DFT results

With SevenNet-l3i5 (machine-learned potential), we obtain for tetragonal Co4Rh (I4/m) (biaxial ε∥ = +2%, (001) plane) a volume of 12 Å³/atom.
Calculations on monoclinic Ti4C3 (C2/m) with PET-MAD-S 1.6 (machine-learned potential) yield a volume of 12 Å³/atom.
With DFT-PBEsol, we obtain for tetragonal WPtNi (P4/nmm) a bulk modulus of 267 GPa.
With DFT (LDA), we obtain for tetragonal MoIr2Cu (P4/mmm) a volume of 13 Å³/atom.
With hybrid DFT (HSE06), we obtain for WPt3 (Pm-3m) (on the lattice of WNi3) a lowest optical phonon at the zone centre (negative if imaginary) of 197.2 cm⁻¹.
Calculations on orthorhombic LaCo3Pd2 (Cmmm) with MACE-MPA-0 (machine-learned potential) (remark: without LO-TO splitting) yield a highest zone-center phonon frequency of 237 cm-1.
Calculations on rhombohedral ordered In0.5Ga0.5N (R3m) with hybrid DFT (HSE06) yield a calculated smallest direct gap of 1.185 eV. When In0.5Ga0.5N (alloy, wurtzite, P63mc) is measured, the band gap is 1.75 eV (film, 295 K, optical absorption).
With r2SCAN+SOC, we obtain for monoclinic KHClI (Pm) a volume of 37 Å³/atom.
With DFT (r2SCAN), we obtain for rhombohedral CuAgV2O6 (R3) a formation energy of -1.8 eV/atom.
Calculations on orthorhombic ordered Ag2AuTa0.5Nb0.5Se2S2 (Pmm2) with DFT (r2SCAN) yield a hole mass (harmonic mean over directions) of 0.625 m_e, a highest zone-centre vibration of the computed cell of 384.8 cm⁻¹ and an energy of mixing from Ag4Au2TaNbS8 and Ag4Au2TaNbSe8 in the P-4m2 structure of -3.700 meV/atom.
With DFT (r2SCAN), we obtain for orthorhombic HfScPdAu3 (Imm2) a density of states within about 0.4 eV of the Fermi level of 0.319 states/eV per atom, a highest zone-centre vibration of the computed cell of 231.2 cm⁻¹ and an energy of mixing from Sc2PdAu3 and Hf2PdAu3 in the P4mm structure of -20.00 meV/atom.
With PET-OMAD-S (machine-learned potential), we obtain for rhombohedral ordered In0.4Ga0.4Al0.2Sb (R3m) an elastic constant C44 of 20.16 GPa, a Poisson's ratio (Hill average) of 0.274, a Vickers hardness (empirical estimate) of 3.478 GPa, a longitudinal speed of sound in a polycrystal of 3.712 km/s, a transverse speed of sound in a polycrystal of 2.070 km/s and an elastic Debye temperature of 218.3 K.
Calculations on tetragonal LaRhAu2 (I4/mmm) with mBEEF yield a formation energy of -0.6 eV/atom.
Calculations on rhombohedral CdB2SiO6 (R-3) with SevenNet-0 (machine-learned potential) (remark: without LO-TO splitting) yield a highest zone-center phonon frequency of 1213 cm-1.
Calculations on tetragonal MgLaRhSi2 (I-4m2) with DFT-PBEsol yield an elastic constant C33 of 195.7 GPa, an elastic constant C44 of 79.45 GPa, a Drude plasma energy (along c) of 3.461 eV, a resistivity times mean free path, ρλ (mean over directions) of 20.87 10⁻¹⁶ Ω m², a resistivity times mean free path, ρλ (in the basal plane) of 22.46 10⁻¹⁶ Ω m² and a resistivity times mean free path, ρλ (along c) of 18.28 10⁻¹⁶ Ω m².
With MS2, we obtain for YRuGa5 (P4/mmm) a formation energy of -0.5 eV/atom.
With MS-B86bl, we obtain for cubic CoV (Pm-3m) a density of states within about 0.2 eV of the Fermi level of 0.586 states/eV per atom, a mean Fermi velocity of 3.038 10⁵ m/s, a spin polarisation near the Fermi level of 62.52 % and a largest spin moment on one atom of 1.413 μB.
With DFT-PBEsol, we obtain for VIr3 (P63/mmc) (remark: without LO-TO splitting) a highest zone-center phonon frequency of 242 cm-1.
With DFT (LDA), we obtain for tetragonal V2Te (P4/nmm) (in the Ta2Te lattice) a density of states within about 0.2 eV of the Fermi level of 1.036 states/eV per atom.
Calculations on Cd2Si (Fm-3m) with hybrid DFT (HSE06) yield a formation energy of 0.2 eV/atom.
Calculations on Mg2La2Pd (I4/mmm) (+3% biaxial strain in the (001) plane) with PET-MAD-S 1.6 (machine-learned potential) yield a lowest optical phonon at the zone centre (negative if imaginary) of 33.85 cm⁻¹.
Calculations on orthorhombic K3Br2Cl (Cmcm) with DFT (LDA) yield a volume of 30 Å³/atom.
Calculations on LaYSbTe (R3m) with LDA (VWN) yield a density of states within about 0.2 eV of the Fermi level of 0.459 states/eV per atom and a mean Fermi velocity of 5.750 10⁵ m/s.
Calculations on tetragonal AgAuGa2Se4 (I-4) with PET-OMat-S (machine-learned potential) yield a bulk modulus of 54 GPa.
Calculations on MnFeNiGa (Imm2) with hybrid DFT (HSE06) (remark: doubtful) yield a volume of 13 Å³/atom.
Calculations on Cs2AgBiBr6 double perovskite (biaxial ε∥ = +1%, (001) plane) with DFT-PBEsol yield a volume of 35 Å³/atom.
With HISS, we obtain for orthorhombic ordered Nb0.5Ta0.5Mo2 (Cmmm) a calculated band gap of 0.0 eV.
Calculations on rhombohedral Ba2NF (R-3m) (biaxial ε∥ = +2.4%, (0001) plane) with hybrid DFT (HSE06) yield a calculated band gap of 1.8 eV.
With DFT (LDA), we obtain for monoclinic ordered Sn0.25Ge0.75 (Cm) a volume of 24 Å³/atom.
Calculations on cubic TaIrSi (F-43m) (-1.5% axial strain in the [111] direction) with PET-MAD-S 1.6 (machine-learned potential) yield a volume of 17 Å³/atom. Experimentally, unstrained TaIrSi (Pnma) has a volume of 14.64 Å³/atom (diffraction).
With MACE-MPA-0 (machine-learned potential), we obtain for rutile RuO2 (biaxial ε∥ = +2%, (110) plane) an energy relative to the unstrained cell of 11.81 meV/atom and a mean in-plane stress, positive in tension of 8.746 GPa.
With rev-vdW-DF2, we obtain for tetragonal CsAuC2 (P4/mmm) a volume of 30 Å³/atom.